Simulation summary

When rhombohedral InZnScO4 [R3m, rhombohedral] (-1% biaxial strain in the (0001) plane) is calculated with PBE, the atomic volume is 12.9 Å^3/atom.
We ran r2SCAN on VNbTa2Si2 [Amm2] (at 6 GPa) and found that its atomic volume is 15.1 Å^3/atom.
When orthorhombic PbSn3SeS3 [Imma, orthorhombic] is calculated with r2SCAN, the atomic volume is 25.8 Å^3/atom.
We ran MACE-MPA-0 (machine-learned potential) on orthorhombic Ni3Co3Mo2 [Pmmm, orthorhombic] and found that its atomic volume is 11.7 Å^3/atom.
When CrFeB2 [Pmc21] is calculated with PBEsol, the atomic volume is 8.1 Å^3/atom.
When TaNbS8 [P422] is calculated with PBEsol, the atomic volume is 18.2 Å^3/atom.
When orthorhombic tridymite (SiO2) [C2221] (+0.8% uniaxial strain along [100]) is calculated with non-SCC DFTB (tight binding), the atomic volume is 14.1 Å^3/atom. In experiments on unstrained SiO2 (C2221), the volume is 15.08 Å³/atom (diffraction).
When monoclinic Ga2B3N3P2 [Cm, monoclinic] (at 5 GPa) is calculated with PBE, the atomic volume is 10.2 Å^3/atom.
We ran PBE on monoclinic NiPd2PtGe4 [Pm, monoclinic] (-0.5% biaxial strain in the (001) plane) and found that its atomic volume is 15.9 Å^3/atom.
We ran PBE+D3(BJ) on BaSrF2Cl2 [Imma] (-0.5% uniaxial strain along [010]) and found that its atomic volume is 21.8 Å^3/atom.
We ran PBE on orthorhombic Al8Cu3Ir [C222, orthorhombic] (+3% biaxial strain in the (001) plane) and found that its atomic volume is 15.7 Å^3/atom.
We ran r2SCAN on tetragonal ordered Ba0.5Ca0.5Hf0.5Zr0.5O3 [I-4, tetragonal] (+1% biaxial strain in the (100) plane) and found that its atomic volume is 14.0 Å^3/atom.